Y2SrTe4 (space group P2/m) / DFT (PBEsol) / energy of formation: -1.5 eV per atom
ZnAu (space group P2_13) / HSE06 hybrid DFT (remark: doubtful: the k-mesh, or the interpolation on it, may be too coarse) / density of states within about 0.2 eV of the Fermi level: 0.198 states/eV per atom
rock-salt gallium mononitride (space group Fm-3m) / PET-OMAD-S (machine-learned potential) (remark: without LO-TO splitting) / top optical phonon: 263 cm⁻¹ [measured: GaN (F-43m): highest zone-centre phonon = 552 cm⁻¹]
ZnPd2Sc2 (space group Immm), on the lattice of Sc2Ni2Zn / DFT (PBEsol) / resistivity at 300 K: 22 μΩ cm